First-principles data

Within MS1, Na4MgSi2Se6 in C2 is found to have a theoretical minimum direct energy gap of 3.609 eV. In experiments on it, the band gap is 2.85 eV (UV-vis-NIR diffuse reflectance).
YCuSTe in P21/c (shear strain of +1.5% between the [010] and [100] directions) was studied in HSE06 hybrid DFT, where its average nearest-neighbor distance equals 2.491 Å, its shortest bond length from Cu to its first coordination sphere equals 2.295 Å and its maximum first-shell Cu–neighbour separation r_max equals 2.678 Å.
PtNi6Cu in P4/mmm was studied in HSE06 hybrid DFT, where its theoretical E_gap equals 0.0 eV.
Pt5InGe in P4/mmm was studied in HSE06 hybrid DFT, where its enthalpy of formation equals -0.6 eV per atom.
Cu2HfSe3 in C2/m was studied in r2SCAN meta-GGA, where its average volume per atom equals 21 Å³ per atom.
Within r2SCAN meta-GGA, Mn5Ga2Ge in I-4m2 (-2% biaxial strain in the (001) plane) (remark: not the ground state) is found to have a magnetic moment of 0.0 Bohr magnetons per atom.
Np in P4/nmm was studied in PBEsol+SOC, where its theoretical E_gap equals 0.0 eV. Experimentally, Np (P4/nmm) has a band gap of 0 eV (β, metallic, no gap).
MnAuZn6 in P4/mmm (antiferromagnetic order between adjacent (001) planes) was studied in r2SCAN meta-GGA (remark: doubtful: it includes the strain energy of another functional's geometry), where its E − E_FM (FM-initialized reference) equals -33.92 meV per Mn atom.